Computed values

Li2NiW2O8 [P-1], -1% isotropic strain within the (010) plane / LDA+U / maximum atom-resolved spin moment 1.725 μ_B; vs expt.: Li2NiW2O8 (P-1): ordered moment = 1.8 μB (for Ni, at 1.5 K, by neutron diffraction, on a powder)
Li3CrGe2 [C2/c] / PBE / maximum atom-resolved spin moment 3.280 μ_B
Ba2GdB16C2 [P4/mmm] / PBE+U / maximum atom-resolved spin moment 6.940 μ_B
MnO2 [Fd-3m], spins ferromagnetic / LDA+U / maximum atom-resolved spin moment 3.116 μ_B; vs expt.: MnO2 (P42/mnm): ordered moment = 2.34 μB (for Mn)
Ta3Co5B2 [P4/mbm] / PBE / maximum atom-resolved spin moment 0.010 μ_B
NbMo2ReS8 [P3m1], -1.5% isotropic strain within the (0001) plane / r2SCAN+rVV10 (remark: doubtful) / maximum atom-resolved spin moment 0.657 μ_B
beta-H2NiO2, initially P-3m1 / HSE06 / maximum atom-resolved spin moment 1.728 μ_B; vs expt.: ordered moment = 2 μB (beta, brucite type, powder, for Ni, neutron diffraction)
LiFeS2 [P-3m1] / r2SCAN / maximum atom-resolved spin moment 1.075 μ_B
RbNa2Ni3F9 [P63/mmc] / PBE+U / maximum atom-resolved spin moment 1.820 μ_B
LiFeS2O8 [C2/m], at p = 6 GPa / SCAN / maximum atom-resolved spin moment 4.181 μ_B; vs expt.: LiFeS2O8 (P21/c) at ambient pressure: ordered moment = 4.33 μB (for Fe, 1.85 K, neutron powder diffraction)
Ba5Fe2V3O14 [P-3m1] / PBE+U / maximum atom-resolved spin moment 4.140 μ_B
InCr2FeO4I4, nanosheet / r2SCAN+rVV10 (remark: not the ground state) / maximum atom-resolved spin moment 3.792 μ_B
Ho2O2Te [P-3m1] / PBE / maximum atom-resolved spin moment 3.716 μ_B
Na2CoGeO4 [Pmn21] / PBEsol / maximum atom-resolved spin moment 2.490 μ_B; vs expt.: Na2CoGeO4 (phase not stated): ordered moment = 3 μB (for Co, 1.2 K)
CeLaCo2Si2 [P4mm], +1% isotropic strain within the (001) plane / LDA / maximum atom-resolved spin moment 0.439 μ_B
Gd3Ni2CuPb12 [P-62m] / PBE+U / maximum atom-resolved spin moment 7.020 μ_B
V8CrAu2Al [Pmmm] / PBE / maximum atom-resolved spin moment 1.000 μ_B
LaPrCl6 [P-6], +2.4% biaxial (0001) strain at constant perpendicular cell length / r2SCAN / maximum atom-resolved spin moment 1.857 μ_B
ScCr4P2 [P42/mnm] / PBE / maximum atom-resolved spin moment 0.000 μ_B
Li2CoTiO4 [P1], atomic ordering with P1 symmetry / HSE06 (remark: not the ground state) / maximum atom-resolved spin moment 2.601 μ_B
beta-Fe2PO5 [I4_1/amd] / PBE / maximum atom-resolved spin moment 3.556 μ_B; vs expt.: Fe2PO5 (Pnma): ordered moment = 4.22 μB (for Fe, the larger of two iron sites, at 12.1 K)
NiS [P42/mmc], on the lattice of PtS / HSE06 / maximum atom-resolved spin moment 0.005 μ_B; vs expt.: unstrained NiS (P63/mmc): ordered moment = 1.5 μB (for Ni, just below the first-order magnetic transition)
CdNiV2O6 [P1] / PBE+U / maximum atom-resolved spin moment 1.800 μ_B
CaMn2Sb2 [P-3m1], -2.4% isotropic strain within the (0001) plane / r2SCAN / maximum atom-resolved spin moment 4.186 μ_B; vs expt.: unstrained CaMn2Sb2 (P-3m1): ordered moment = 3.4 μB (for Mn, neutron diffraction)
Zn4InCrO7 [P6_3/mmc] / PBE+U / maximum atom-resolved spin moment 3.020 μ_B
TiVO4 [P21/c] / HSE06 / maximum atom-resolved spin moment 0.811 μ_B
TiVO3 [R-3], +2% isotropic strain within the (11-20) plane / PBE / maximum atom-resolved spin moment 1.592 μ_B / total energy per atom referenced to zero strain 7.090 meV/atom / average in-plane stress (tensile positive) 5.502 GPa
Cr3Pd3C [I-42d] / PBE / maximum atom-resolved spin moment 2.510 μ_B
KNaNiF4 [Fmm2], -1.5% biaxial (001) strain at constant perpendicular cell length / PBE / maximum atom-resolved spin moment 1.574 μ_B / total energy per atom referenced to zero strain 3.517 meV/atom / average in-plane stress (tensile positive) -2.114 GPa
MnS [Cmc21] / PBEsol / maximum atom-resolved spin moment 3.876 μ_B; vs expt.: MnS (α, Fm-3m): ordered moment = 5 μB (for Mn, low temperature, neutron diffraction)
CsCoAs3O9 [P1] / PBE+U / maximum atom-resolved spin moment 2.750 μ_B
SrMn7O12 [Im-3] / r2SCAN / maximum atom-resolved spin moment 3.890 μ_B